First-principles data

Experimentally, BaTe (Fm-3m) has a volume of 42.62 Å³/atom (diffraction). Calculations on BaTe [Pm-3m] with AFQMC yield a volume of 37 Å^3/atom.